At the r2SCAN+D3(BJ) level, cesium at the barium position in cubic Ba3GeO5 (P-43m, no. 215) (site fraction 1/12) shows a net spin moment of the cell of 1 μB and a largest spin moment on one atom of 0.477 μB.
At the HSE level, a neutral hafnium vacancy in hexagonal HfZrSbAs (P-6m2, no. 187) (simulation box of 32 atoms) shows a density of states within about 0.4 eV of the Fermi level of 0.357 states/eV per atom.
According to WC, tetragonal HfPd4Zn5 (P4/mmm, no. 123) has a density of states within about 0.2 eV of the Fermi level of 0.405 states/eV per atom.
According to HSE, NaBeP (P-6m2) has a computed band gap of 1.31 eV.
At the r²SCAN level, Ca5CoO6 (C2/m) shows a largest spin moment on one atom of 2.667 μB.
At the optB86b-vdW level, a neutral Ti vacancy (site 4 of 5) in Ti5Al11 (P4mm) (32-atom cell, Ti-rich) (remark: doubtful: it includes the strain energy of another functional's geometry) shows a formation energy of 1.90 eV.
At the RS-DDH level, rhombohedral Mg2GaIn3O8 (R3m, no. 160) shows a median energy of the optical transitions of 11.25 eV.
According to GGA-PBEsol, the (11-20) surface of rhombohedral Ba2NiGe (R3m, no. 160) (thickness t = 6.4 Å) has a surface energy of 0.60 J/m².
At the r2SCAN+rVV10 level, sulfur at the tellurium position (site 1 of 3) in trigonal Sn4Te5 (P-3m1, no. 164) (with 5% sulfur) shows a lattice constant a of 4.326 Å, a lattice constant c of 17.45 Å, a mean distance from the doped site to its 6 nearest neighbours of 2.989 Å and a change in volume per atom of -1.340 %.
At the PET-OMAD-S (machine-learned potential) level, monoclinic Sr2MoW3S12 (C2, no. 5) shows a volume of 23.0 Å³ per atom.
According to HSE, carbon at the nitrogen position (next to 4 Ti and 2 Zr) in monoclinic ZrTi2MoN2 (P2/m, no. 10) (site fraction 1/8) has a density of states within about 0.4 eV of the Fermi level of 0.320 states/eV per atom.
According to rSCAN, Te substituting for S in CdZnSSe (P-4m2) (1 in 8) (remark: doubtful: it includes the strain energy of another functional's geometry) has a substitution energy of 0.88 eV.
According to TM, the (100) surface of orthorhombic Ti3Pt3Ge2Si (Imm2, no. 44) (thickness t = 4.2 Å) has an ionization potential of 4.18 eV.
At the GGA-PBEsol level, tetragonal ZrPd5Zn4 (P4/mmm, no. 123) shows a density of states within about 0.2 eV of the Fermi level of 0.456 states/eV per atom.
According to DFT-LDA, arsenic at the sulfur position (site 1 of 2) in hexagonal ZrS2 (P6_3mc, no. 186) (site fraction 1/16) (remark: doubtful: it includes the strain energy of another functional's geometry) has a substitution energy of 2.71 eV.
Experimentally, undoped CaSnO3 (Pnma) has an optical gap of 4.44 eV (at an unstated temperature). According to PBE0-1/3, sulfur at the oxygen position (next to 2 Ca and 2 Sn) in perovskite CaSnO3 (site fraction 1/24) has a computed widest gap near the Fermi level of 4.780 eV and a computed gap between filled and empty levels of 4.780 eV.